Simulation summary

## YBiO2I2 (P4mm), sheet, 3 layers
BEEF-vdW results
cleavage energy: 0.18 J/m²

## SrMg11Ni (P-1), neutral Mg vacancy (next to 10 Mg), 26-atom cell
DFT (PBEsol) results
density of states within about 0.4 eV of the Fermi level: 0.541 states/eV per atom

## intermetallic Ti2Ni2Ga (P4/mbm, no. 127), (1 0 0) face, 10.0 Å thin film
HSE12s results
density of states within about 0.2 eV of the Fermi level: 0.673 states/eV per atom

## Ge4SSe3 (P21/m), sheet, 1 layer
sX-LDA results
calculated band gap: 1.64 eV
expt.: GeS0.25Se0.75 (alloy, Pnma): band gap 1.27 eV (nanostructure, diffuse reflectance)

## barium niobium oxide Ba2Nb5O9 (P4/mmm, no. 123), gold on the niobium site (5-fold site), 1 of 10 replaced
r2SCAN+SOC results
density of states within about 0.4 eV of the Fermi level: 0.123 states/eV per atom

## Ga2GeO (Fdd2, no. 43)
hybrid DFT (HSE06) results
calculated band gap: 0.00 eV

## yttrium ruthenium silicide YRuSi (P4/nmm, no. 129), (1 0 0) face, 14.6 Å thin film
DFT (PBEsol) results
density of states within about 0.2 eV of the Fermi level: 0.784 states/eV per atom

## zirconium sulfide ZrS2 (R-3m, no. 166)
HSE06+D3 results
mean electron effective mass: 0.51 electron masses

## barium titanium tin oxide Ba2TiSnO6 (Pmm2, no. 25), hydrogen on the oxygen site (site 2 of 5), with 4.17% hydrogen
DFT (r2SCAN) results
remark: doubtful: the moment doesn't fit the electron count, so bands are partly filled on this k-mesh
calculated widest gap near the Fermi level: 2.217 eV
calculated gap between filled and empty levels: 0.000 eV

## Co3Ni2Al5, (101) film, about 11 Å thick ({510} on the underlying cubic axes), with Si for the outermost Al
DFT (PBEsol) results
net magnetic moment: 0.10 μB per atom

## cobalt nickel indium antimonide CoNiInSb (Pmma, no. 51)
DFT (r2SCAN) results
longitudinal speed of sound in a polycrystal: 4.599 km/s
transverse speed of sound in a polycrystal: 2.429 km/s
elastic Debye temperature: 313.1 K

## intermetallic TaRu2In (Fm-3m, no. 225)
DFT (r2SCAN) results
formation energy: -0.42 eV per atom